CoAl in Pmm2, uniaxially strained by -0.75% along [001] by PBE => mean density of states in a window of roughly ±0.2 eV centred on EF 0.765 states/eV per atom, spin polarization near the Fermi level -41.46 %, maximum spin magnetic moment on a single atom 1.246 Bohr magnetons
Cd2SeS in Pmn21, +0.5% biaxial strain in the (001) plane by Stillinger-Weber (force field) => volume per atom 26.4 A^3/atom
2H-SnS₂, under biaxial strain of +2.4% in the (0001) plane by PBE+D3(BJ) (remark: doubtful) => one-third of the trace of the high-frequency dielectric tensor 8.579 [experiment: unstrained SnS2 (P-3m1): electronic permittivity 5.7 (along c, infrared reflectivity)]
HgBa2CuO4 in P4/mmm by RPBE (remark: doubtful: it includes the strain energy of another functional's geometry) => formation energy from the elements -1.60 eV atom⁻¹
RuNb₂CN₂ in C2/m, at a pressure of 8 GPa by PBE => volume per atom 11.0 A^3/atom
HgCd₇S₆Se₂ in Cm by SevenNet-l3i5+D3(BJ) (machine-learned potential) (remark: without LO-TO splitting) => highest-frequency Γ mode without LO–TO splitting 278 cm⁻¹
gahnite (ZnAl₂O₄) by PBE => computed minimum direct band gap 4.287 eV
Au₃Ag₂Sn in C2/m by PET-OMat-S (machine-learned potential) => volume per atom 19.0 A^3/atom
In₅Cl₉ in R3̄c, at a pressure of 6 GPa by PBEsol => lattice parameter along the a axis 11.62 Å, c lattice constant 15.98 Å, mass density 4.759 g cm⁻³, mean NN distance 2.588 Å, shortest In–neighbor distance in the first coordination shell 2.387 Å, longest center-to-vertex distance in the In coordination polyhedron 3.260 Å [experiment: In5Cl9 (R-3c) at ambient pressure: a = 12.343, c = 17.831 Å (diffraction)]
NbSiC₂ in Pm by r2SCAN => Nb-site bond length averaged over the 4 nearest neighbours 2.091 Å
Mn2FeCo in P4/mmm, -2% uniaxial strain along [001] by SCAN => density of states at the Fermi level 0.439 states/eV per atom, average Fermi velocity 3.537 10⁵ m/s, spin polarization near the Fermi level 68.20 %, maximum spin magnetic moment on a single atom 2.963 Bohr magnetons
Al3P2As in P3m1 by PBE => electron effective mass m* 0.33 mₑ